{"formula": "Zr2VPd3Si3", "sg": "Amm2", "xc": "PET-OMat-S (machine-learned potential)", "bulk modulus [GPa]": 158}
{"formula": "Mg3ZnO4", "sg": "Pm-3m", "xc": "SevenNet-l3i5 (machine-learned potential)", "bulk modulus [GPa]": 154}
{"formula": "Ga2PAs", "sg": "P3m1", "xc": "PBEsol+D3(BJ)", "bulk modulus [GPa]": 79}
{"formula": "TaMoC2", "sg": "P4/mmm", "xc": "DFT (PBEsol)", "bulk modulus [GPa]": 350}
{"formula": "rock-salt LaN", "sg": "Fm-3m", "xc": "PET-OMat-S (machine-learned potential)", "bulk modulus [GPa]": 118, "expt.": "bulk modulus = 135 GPa (rocksalt (B1), powder, 300 K, high-pressure XRD)"}
{"formula": "Hg5Se4Te", "sg": "I-4m2", "xc": "DFT-LDA", "bulk modulus [GPa]": 55}
{"formula": "L12 Pd3Fe", "sg": "Pm-3m", "xc": "DFT (PBE)", "bulk modulus [GPa]": 169, "expt.": "bulk modulus = 183 GPa (atomically ordered cubic (Cu3Au type), high-pressure powder neutron diffraction)"}
{"formula": "ideal β-cristobalite SiO2", "xc": "DFT (PBE)", "bulk modulus [GPa]": 144, "expt.": "SiO2 (amorphous): bulk modulus = 38 GPa (293 K)"}
{"formula": "TiPI", "sg": "P3m1", "xc": "vdW-DF2", "bulk modulus [GPa]": 28}
{"formula": "MnTe", "sg": "P63/mmc", "xc": "DFT-LDA", "bulk modulus [GPa]": 52, "expt.": "MnTe (F-43m): bulk modulus = 37 GPa (film, from Brillouin-scattering elastic constants)"}
{"formula": "CaBaZr2O6", "sg": "Amm2", "xc": "rigid-ion Morse (force field)", "bulk modulus [GPa]": 150}
{"formula": "Pt2PbSi", "sg": "Pmc21", "xc": "PET-MAD-S 1.6 (machine-learned potential)", "bulk modulus [GPa]": 117}